Computed values

With PBEsol, we obtain for Nb2IrCo (R-3m) (remark: doubtful) a density of states within about 0.4 eV of the Fermi level of 1.466 states/eV per atom. With HSE06, we obtain for rhombohedral SrB2S4 (#148) a theoretical band gap of 4.03 eV. Calculations on stibnite Sb2S3 (Pnma) with MACE-MPA-0+D3(BJ) (machine-learned potential) yield a volume of 24.0 Å³/atom. In experiments on it, the volume is 24.37 Å³/atom (diffraction). With r2SCAN, we obtain for monoclinic Sc3SiSe2 (#12) (Immm order) a density of 4.316 g/cm³ and a mean distance to the nearest neighbour of 2.694 Å. Calculations on a sheet of CdBr2 with LDA (remark: without LO-TO splitting) yield a highest zone-center phonon of 188 cm-1. With MACE-MPA-0+D3(BJ) (machine-learned potential), we obtain for Na2H4InO4Cl (P4/nmm) a volume of 13.5 Å³/atom. Calculations on trigonal MgZn2O3 (#156) (+2.4% uniaxial strain along [11-20], other dimensions held) with HSE06 yield a theoretical band gap of 2.73 eV. Measurements on MgZn2O3 (alloy, P63mc) find a band gap of 3.99 eV (film, optical transmission). With PBEsol+SOC, we obtain for trigonal MnNiCl6 (#162) a magnetic moment of 0.62 μB/atom. Calculations on monoclinic Fe3Ir2Pt4Ni3 (#10) with EV93 yield a theoretical band gap of 0.00 eV. With AM05, we obtain for TiSi2-type RuAl2 (+3.6% uniaxial strain along [010]) a volume of 14.0 Å³/atom. With HSE06+D3(BJ), we obtain for triclinic ScPS4 (scandium thiophosphate) (#2) a theoretical smallest direct gap of 2.933 eV. Calculations on NaAc2FeSe6 (Fm-3m) with PBEsol+SOC yield a magnetic moment of 0.24 μB/atom. Calculations on hexagonal Hf6NiGa2 (#189) with PBEsol+DMFT yield a largest lasting moment of a d shell in the paramagnet of 0.028 μB, a largest instantaneous moment of a d shell of 1.067 μB and a mass enhancement of the quasiparticles of 1.012. Calculations on PbMgS2 (P3m1) (at 4 GPa) with PBEsol yield an electron effective mass of 0.46 m_e. Calculations on orthorhombic Ta7W (#65) with PET-MAD-S 1.6 (machine-learned potential) yield a formation energy of -0.02 eV/atom. Calculations on Pd5Ag4 (I4/mmm) with r2SCAN yield a reflectance at 589 nm of 60.79 %, a refractive index at 589 nm of 2.183, an extinction coefficient at 589 nm of 3.484 and an extinction coefficient at 193 nm of 1.386.